Simulation summary

| Compound | Space group | Case | experimental value | Theory | Remark | Average volume per atom [A^3/atom] |
|---|---|---|---|---|---|---|
| ZrW3S7Te | P3m1 | (0001)-plane biaxial strain: -0.8% | - | r2SCAN+D3(BJ) | - | 19.5 |
| Na2UF8 | I4/mmm | - | - | hybrid DFT (HSE06) | - | 15.0 |
| ordered GaTe0.5Se0.5 | P-6m2 | - | - | r2SCAN+D3(BJ) | - | 27.5 |
| CdTi2 | P63/mmc | - | CdTi2 (I4/mmm): volume = 18.36 Å³/atom (diffraction) | DFT (PBEsol) | - | 17.8 |
| Ag3AsSSe3 | Cm | - | - | DFT (PBEsol) | - | 23.7 |
| strontium nitride | R-3c | - | - | DFT (r2SCAN) | - | 22.6 |
| MgSiAsP | P1 | P1-type order, 58% pairs of dissimilar atoms | - | SevenNet-0 (machine-learned potential) | - | 22.6 |
| CoIrV2 | R-3m | - | - | HSE12s | not the ground state; doubtful | 14.1 |
| ZnLuPTe | R-3m | - | - | r2SCAN+D3(BJ) | - | 24.1 |
| Ca2BiTaO6 | Amm2 | - | - | DFT (PBEsol) | - | 21.0 |
| PbSrTi2O6 | P4/mmm | at 4 GPa | - | DFT (r2SCAN) | - | 11.9 |
| Mo3Ru5 | P4/mmm | - | - | HSEsol | - | 14.2 |
| magnesia | I4/m | - | MgO (Fm-3m): volume = 9.35 Å³/atom (300 K, diffraction) | BLYP | - | 15.1 |
| LaPbBi2 | P4/mmm | - | - | hybrid DFT (HSE06) | - | 30.9 |
| barium hexafluorostannate | Fm-3m | (111)-plane biaxial strain: -0.8% | - | PET-MAD-S 1.6+D3(BJ) (machine-learned potential) | - | 23.8 |
| ordered Sn0.5Ge0.5Se | R-3m | uniaxial [11-20] strain of +1% | - | PET-OMat-S (machine-learned potential) | - | 25.3 |
| cubic TaPb2ScO6 | - | at 3 gigapascals | - | hybrid DFT (HSE06) | - | 13.2 |
| Ta2TiMo5 | I4/mmm | - | - | r2SCAN+SOC | - | 16.1 |
| Ga2NiFe4 | R-3m | (0001)-plane biaxial strain: -0.75% | - | DFT (r2SCAN) | - | 11.9 |
| C4Cl3CoO4Pb | R3 | - | - | r2SCAN+rVV10+SOC | - | 19.6 |
| Sn2Pb4S3Se3 | Cm | - | - | r2SCANh+SOC | - | 27.9 |
| C6Al2Cl10N2Se4 | P-1 | - | - | r2SCAN+D3(BJ) | - | 23.2 |
| NbSc2LiO6 | R3 | - | - | MACE-MPA-0 (machine-learned potential) | - | 12.0 |
| HgCd6S3Te4 | R3m | - | - | PET-MAD-S 1.6 (machine-learned potential) | - | 30.8 |
| Al5CuAg2 | Cmmm | (010)-plane biaxial strain: -1.5% | - | EAM (force field) | - | 16.0 |
| InAu6Ge | Cmmm | - | - | MACE-MPA-0 (machine-learned potential) | - | 19.1 |
| TiSn2O4 | P42/mbc | - | - | DFT (PBEsol) | - | 15.2 |
| Ta4Se3S5 | R3m | - | - | r2SCAN+D3(BJ) | - | 20.8 |
| Ti4NO | I41md | - | - | DFT (PBEsol) | - | 12.0 |
| A15 CoV3 | - | uniaxial [001] strain of -2% | - | MEAM (force field) | - | 12.8 |
| La4PTe2Se | P2/m | - | - | MACE-MPA-0 (machine-learned potential) | - | 31.0 |
| CrFe3Te4 | P-43m | - | - | DFT (PBEsol) | - | 22.6 |